HfFeSb (P6₃mc, #186) was studied in SevenNet-0 (machine-learned potential), where its c44 equals 39.82 GPa, its VRH Poisson's ratio equals 0.379, its polycrystalline longitudinal elastic wave velocity vl equals 4.021 km s⁻¹, its aggregate shear-wave velocity VS equals 1.774 km s⁻¹ and its Debye temperature from elastic wave velocities equals 226.8 K.
Within PET-OMat-S (machine-learned potential), Mn₂CoPtNi₂ (P4mm, #99) is found to have a c44 of 112.4 GPa and a VRH Poisson's ratio of 0.390.
Within DFT (LDA), CuO (Fm3̄m, #225) is found to have a c44 of 55.16 GPa, a VRH Poisson's ratio of 0.382, a polycrystalline longitudinal elastic wave velocity vl of 6.494 km s⁻¹, an aggregate shear-wave velocity VS of 2.839 km s⁻¹ and a Debye temperature from elastic wave velocities of 462.1 K. In the lab, CuO (C2/c) shows a Poisson's ratio of 0.31 (polycrystal, measured elastic data extrapolated to full density) and a Debye temperature of 390 K (calorimetric, low-temperature heat capacity).
Within MACE-MPA-0 (machine-learned potential), YTaGe (P4/nmm, #129) is found to have a c44 of 62.97 GPa and a VRH Poisson's ratio of 0.295.
Mg₃Pd₄Al₂ (P3̄m1, #164) was studied in PET-MAD-S 1.6 (machine-learned potential), where its c44 equals 43.65 GPa, its VRH Poisson's ratio equals 0.327, its polycrystalline longitudinal elastic wave velocity vl equals 4.962 km s⁻¹, its aggregate shear-wave velocity VS equals 2.514 km s⁻¹ and its Debye temperature from elastic wave velocities equals 337.4 K.
Within DFT-r2SCAN, In₆N₄PAs (P3m1, #156) is found to have a c44 of 32.38 GPa, a VRH Poisson's ratio of 0.330, a Vickers hardness predicted by an empirical model of 5.665 GPa, a polycrystalline longitudinal elastic wave velocity vl of 4.876 km s⁻¹, an aggregate shear-wave velocity VS of 2.457 km s⁻¹ and a Debye temperature from elastic wave velocities of 307.7 K.
Within SevenNet-0 (machine-learned potential), EuMgBi₂ (I4/mmm, #139) is found to have a c44 of 7.99 GPa, a VRH Poisson's ratio of 0.309, a polycrystalline longitudinal elastic wave velocity vl of 2.191 km s⁻¹, an aggregate shear-wave velocity VS of 1.152 km s⁻¹ and a Debye temperature from elastic wave velocities of 122.5 K.
Within DFT-PBEsol, TiMo₃ (Fm3̄m, #225) (at 5 GPa) is found to have a c44 of 63.83 GPa, a VRH Poisson's ratio of 0.356, a polycrystalline longitudinal elastic wave velocity vl of 6.255 km s⁻¹, an aggregate shear-wave velocity VS of 2.954 km s⁻¹ and a Debye temperature from elastic wave velocities of 402.1 K.
Within SevenNet-l3i5 (machine-learned potential), La6TaO12 (R-3) is found to have a c44 of 47.61 GPa, a VRH Poisson's ratio of 0.324, a polycrystalline longitudinal elastic wave velocity vl of 5.310 km s⁻¹, an aggregate shear-wave velocity VS of 2.712 km s⁻¹ and a Debye temperature from elastic wave velocities of 357.0 K.
CsZnIrCl₆ (P312, #149) was studied in SevenNet-l3i5+D3(BJ) (machine-learned potential), where its c44 equals 6.03 GPa, its VRH Poisson's ratio equals 0.358, its polycrystalline longitudinal elastic wave velocity vl equals 2.987 km s⁻¹, its aggregate shear-wave velocity VS equals 1.406 km s⁻¹ and its Debye temperature from elastic wave velocities equals 153.8 K.
Ti₂PSn (P6₃/mmc, #194) was studied in PET-MAD-S 1.6 (machine-learned potential), where its c44 equals 111.4 GPa, its VRH Poisson's ratio equals 0.276, its polycrystalline longitudinal elastic wave velocity vl equals 5.676 km s⁻¹, its aggregate shear-wave velocity VS equals 3.156 km s⁻¹ and its Debye temperature from elastic wave velocities equals 400.2 K.
Within PET-OMAD-S (machine-learned potential), LuVN₂ (P6₃/mmc, #194) is found to have a c44 of 161.1 GPa, a VRH Poisson's ratio of 0.202, a polycrystalline longitudinal elastic wave velocity vl of 6.863 km s⁻¹, an aggregate shear-wave velocity VS of 4.192 km s⁻¹ and a Debye temperature from elastic wave velocities of 635.7 K.
B₄P₃Bi (I4̄2m, #121) was studied in GFN1-xTB (tight binding), where its c44 equals 133.5 GPa, its VRH Poisson's ratio equals 0.186, its polycrystalline longitudinal elastic wave velocity vl equals 7.454 km s⁻¹, its aggregate shear-wave velocity VS equals 4.628 km s⁻¹ and its Debye temperature from elastic wave velocities equals 636.8 K.
Cd7S3Te4 (R3m) was studied in SevenNet-0 (machine-learned potential), where its c44 equals 9.45 GPa, its VRH Poisson's ratio equals 0.369, its polycrystalline longitudinal elastic wave velocity vl equals 3.194 km s⁻¹, its aggregate shear-wave velocity VS equals 1.455 km s⁻¹ and its Debye temperature from elastic wave velocities equals 154.1 K.
CSi₇ (P4̄m2, #115) was studied in PET-OMAD-S (machine-learned potential), where its c44 equals 70.58 GPa, its VRH Poisson's ratio equals 0.263, its Vickers hardness predicted by an empirical model equals 8.917 GPa, its polycrystalline longitudinal elastic wave velocity vl equals 8.555 km s⁻¹, its aggregate shear-wave velocity VS equals 4.849 km s⁻¹ and its Debye temperature from elastic wave velocities equals 621.4 K.
Within SevenNet-l3i5 (machine-learned potential), Sn₂HgSeTe₂ (I4/mmm, #139) is found to have a c44 of 2.05 GPa and a VRH Poisson's ratio of 0.293.
Within MACE-MPA-0 (machine-learned potential), BaNiGe₂ (R3̄m, #166) is found to have a c44 of 38.32 GPa, a VRH Poisson's ratio of 0.281, a polycrystalline longitudinal elastic wave velocity vl of 4.059 km s⁻¹, an aggregate shear-wave velocity VS of 2.239 km s⁻¹ and a Debye temperature from elastic wave velocities of 263.2 K.
Within PET-OMat-S (machine-learned potential), MoMnAs (P4/nmm, #129) (remark: not the ground state) is found to have a c44 of 1.73 GPa and a VRH Poisson's ratio of 0.451.
VRuFe2 (P4/mmm) was studied in PET-OMat-S (machine-learned potential), where its c44 equals 115.2 GPa, its VRH Poisson's ratio equals 0.293, its polycrystalline longitudinal elastic wave velocity vl equals 4.601 km s⁻¹, its aggregate shear-wave velocity VS equals 2.488 km s⁻¹ and its Debye temperature from elastic wave velocities equals 358.7 K.
Within MACE-MPA-0 (machine-learned potential), Na5CuO2Te (P4/mmm) is found to have a c44 of 11.50 GPa, a VRH Poisson's ratio of 0.289, a polycrystalline longitudinal elastic wave velocity vl of 4.284 km s⁻¹, an aggregate shear-wave velocity VS of 2.334 km s⁻¹ and a Debye temperature from elastic wave velocities of 279.7 K.
Within SevenNet-l3i5 (machine-learned potential), CaPbMo₂O₈ (I4̄, #82) is found to have a c44 of 22.42 GPa, a VRH Poisson's ratio of 0.329, a polycrystalline longitudinal elastic wave velocity vl of 4.267 km s⁻¹, an aggregate shear-wave velocity VS of 2.152 km s⁻¹ and a Debye temperature from elastic wave velocities of 293.8 K.
Na₃CaYTe₄ (P4̄3m, #215) was studied in DFT-PBEsol, where its c44 equals 5.67 GPa, its VRH Poisson's ratio equals 0.399, its polycrystalline longitudinal elastic wave velocity vl equals 3.200 km s⁻¹, its aggregate shear-wave velocity VS equals 1.311 km s⁻¹ and its Debye temperature from elastic wave velocities equals 132.1 K.
SrLuFe₂O₅ (P4/mmm, #123) was studied in PET-OMat-S (machine-learned potential), where its c44 equals 48.13 GPa, its VRH Poisson's ratio equals 0.287, its polycrystalline longitudinal elastic wave velocity vl equals 5.460 km s⁻¹, its aggregate shear-wave velocity VS equals 2.982 km s⁻¹ and its Debye temperature from elastic wave velocities equals 425.6 K.
CaCoGe (P4/nmm, #129) (at 6 GPa) was studied in PET-OMAD-S (machine-learned potential), where its c44 equals 38.62 GPa, its VRH Poisson's ratio equals 0.288, its polycrystalline longitudinal elastic wave velocity vl equals 5.294 km s⁻¹, its aggregate shear-wave velocity VS equals 2.890 km s⁻¹ and its Debye temperature from elastic wave velocities equals 374.1 K.
Zr₅Sn₂C₃ (R3̄m, #166) was studied in PET-OMAD-S (machine-learned potential), where its c44 equals 86.27 GPa, its VRH Poisson's ratio equals 0.237, its polycrystalline longitudinal elastic wave velocity vl equals 5.798 km s⁻¹, its aggregate shear-wave velocity VS equals 3.403 km s⁻¹ and its Debye temperature from elastic wave velocities equals 439.9 K.
La₆CoSn₂ (P6̄2m, #189) was studied in PET-OMat-S (machine-learned potential), where its c44 equals 11.26 GPa, its VRH Poisson's ratio equals 0.371, its polycrystalline longitudinal elastic wave velocity vl equals 2.903 km s⁻¹, its aggregate shear-wave velocity VS equals 1.314 km s⁻¹ and its Debye temperature from elastic wave velocities equals 140.7 K.
Within EAM (force field), Fe₃CoPd₄ (P4/mmm, #123) is found to have a c44 of 88.11 GPa, a VRH Poisson's ratio of 0.356, a polycrystalline longitudinal elastic wave velocity vl of 5.011 km s⁻¹, an aggregate shear-wave velocity VS of 2.371 km s⁻¹ and a Debye temperature from elastic wave velocities of 335.1 K.
Within MACE-MPA-0 (machine-learned potential), Ti3Mn8Al (P3m1) is found to have a c44 of 56.62 GPa, a VRH Poisson's ratio of 0.334, a polycrystalline longitudinal elastic wave velocity vl of 6.250 km s⁻¹, an aggregate shear-wave velocity VS of 3.122 km s⁻¹ and a Debye temperature from elastic wave velocities of 448.9 K.
Within PET-OMAD-S (machine-learned potential), Ga₃Al₃P₄As₂ (P3m1, #156) is found to have a c44 of 36.04 GPa, a VRH Poisson's ratio of 0.269, a Vickers hardness predicted by an empirical model of 6.206 GPa, a polycrystalline longitudinal elastic wave velocity vl of 5.929 km s⁻¹, an aggregate shear-wave velocity VS of 3.334 km s⁻¹ and a Debye temperature from elastic wave velocities of 399.7 K.
Within PET-OMat-S (machine-learned potential), V₃MoAl₂C₂ (P3m1, #156) is found to have a c44 of 130.8 GPa, a VRH Poisson's ratio of 0.212, a polycrystalline longitudinal elastic wave velocity vl of 7.742 km s⁻¹, an aggregate shear-wave velocity VS of 4.682 km s⁻¹ and a Debye temperature from elastic wave velocities of 666.0 K.
V3Co2 (P4/mmm) was studied in PET-OMat-S (machine-learned potential), where its c44 equals 74.67 GPa, its VRH Poisson's ratio equals 0.359, its polycrystalline longitudinal elastic wave velocity vl equals 6.082 km s⁻¹, its aggregate shear-wave velocity VS equals 2.856 km s⁻¹ and its Debye temperature from elastic wave velocities equals 413.7 K.
Within DFT (LDA), monteponite (CdO) is found to have a c44 of 52.32 GPa, a VRH Poisson's ratio of 0.340, a polycrystalline longitudinal elastic wave velocity vl of 5.355 km s⁻¹, an aggregate shear-wave velocity VS of 2.634 km s⁻¹ and a Debye temperature from elastic wave velocities of 378.8 K. Experiment gives it a Debye temperature of 450 K.